Calculated properties

Zr$_3$S$_2$Se$_4$ [R3], -2% uniaxial strain along [0001] by r2SCAN+D3(BJ) -> lowest Γ-point phonon frequency excluding acoustic modes (imaginary reported as negative) 66.74 1/cm
LaCo2PtAl2 [Cccm] by DFT-HSE06 -> bulk modulus 139 GPa
MgGa2GeN4 [I-42m], -0.5% uniaxial strain along [001] by DFT-HSE06 -> a 4.580 Å, lattice parameter c 8.765 Å, crystal density 5.281 g cm⁻³, average nearest-neighbor distance 1.909 Å, shortest bond length from Mg to its first coordination sphere 2.060 Å, longest Mg–X distance (X = first-shell neighbor) 2.060 Å
ordered PtS$_{1.25}$Te$_{0.75}$ [P3m1] by r2SCAN+rVV10 -> crystal density 8.320 g cm⁻³, average nearest-neighbor distance 2.501 Å, a 3.687 Å, lattice parameter c 22.44 Å, average first-shell bond length around the Pt site 2.494 Å
TiPt$_2$Cu [I4/mmm] by SevenNet-0 (machine-learned potential) -> bulk modulus 197 GPa
In$_2$Ga$_3$As$_4$Bi [I$\bar{4}$m2] by DFT-HSE06 (remark: doubtful: it includes the strain energy of another functional's geometry) -> formation enthalpy -0.3 eV per atom
ordered SrLuCuSe$_{1.5}$S$_{1.5}$ [Cm], +1.5% uniaxial strain along [010] by DFT-HSE06 -> calculated lowest direct bandgap 2.348 eV
NbRuIrMo [Pmmm] by HSEsol -> calculated band gap 0.0 eV
Ra4SrO5 [I4/m] by DFT-r2SCAN -> lowest Γ-point phonon frequency excluding acoustic modes (imaginary reported as negative) -64.38 1/cm, mean electronic dielectric constant ε$_∞$ 3.922, long-wavelength index of refraction (isotropic average) 1.980, optical anisotropy Δn (n$_e$ − n$_o$) 0.004
ScInN2 [P3m1], -4.5% uniaxial strain along [1-100] by MS-B86bl -> atomic volume 15 Å³/atom
BaPbSe$_2$ [P4/mmm] by DFT-PBEsol -> bulk modulus 46 GPa
LiGaSe2 [P-4m2] by PET-MAD-S 1.6 (machine-learned potential) (remark: without LO-TO splitting) -> highest-frequency Γ mode without LO–TO splitting 368 1/cm
CdPb2Sn2Te5 [Imm2] by DFT-PBEsol -> atomic volume 31 Å³/atom
GaAg3 [P-6m2] by DFT-PBEsol -> ρ$_{0λ}$ along c 11.98 10⁻¹⁶ Ω m²
scheelite-type scandium vanadate, +1% biaxial strain in the (110) plane by PET-OMAD-S (machine-learned potential) -> atomic volume 10 Å³/atom [measured: unstrained ScVO4 (I41/amd): volume = 11.79 Å³/atom (296 K, diffraction)]
Mg2GaSn [I4/mmm] by PET-MAD-S 1.6 (machine-learned potential) -> G$_{Hill}$ 16.01 GPa, Young's modulus (Voigt–Reuss–Hill average) 43.20 GPa, elastic stiffness coefficient c$_{11}$ 66.69 GPa, elastic stiffness coefficient c$_{12}$ 38.30 GPa, elastic stiffness coefficient c$_{13}$ 31.52 GPa, elastic stiffness coefficient c$_{33}$ 97.34 GPa
CaYCo$_2$Ge$_2$ [C2/m] by PBEsol+DMFT -> highest long-lived on-site d-electron moment in the paramagnetic (PM) phase 0.236 μB, maximum equal-time d-shell moment 1.436 μB, m*/m$_{band}$ 1.346
Zr$_2$NbPd [P4/mmm] by r2SCAN-L -> formation enthalpy -0.3 eV per atom
lithium oxide (Li$_2$O) [P4$_2$/mnm], -1.2% biaxial strain in the (110) plane by DFT-PBEsol -> lowest Γ-point phonon frequency excluding acoustic modes (imaginary reported as negative) 142.0 1/cm, mean electronic dielectric constant ε$_∞$ 3.067, long-wavelength index of refraction (isotropic average) 1.751 [measured: unstrained Li2O (Fm-3m): electronic permittivity = 2.68 (infrared reflectivity); unstrained Li2O (cubic, Fm-3m): refractive index = 1.644 (at 589 nm, 298 K)]
CoPt$_3$Ni$_4$ [P4/mmm] by DFT-HSE06 (remark: doubtful: it relaxed to a cell whose proportions differ from the given one's by over 8%) -> lowest Γ-point phonon frequency excluding acoustic modes (imaginary reported as negative) -282.1 1/cm
BGa$_3$Al$_4$N$_8$ [P3m1] by DFT (LDA) -> hole eff. mass (directional harmonic avg.) 0.697 m0
Al2Y [I4/mmm] by MACE-MPA-0 (machine-learned potential) -> atomic volume 21 Å³/atom
Ge4SF6 [R3] by PBEsol+D3(BJ) (remark: doubtful: it includes the strain energy of another functional's geometry) -> formation enthalpy -1.7 eV per atom
CrNi$_3$Zn$_2$ [P4/mmm], on the lattice of MoNi3Zn2 by DFT-PBEsol -> electronic density of states near the Fermi level (within about 0.2 eV) 0.738 states/eV per atom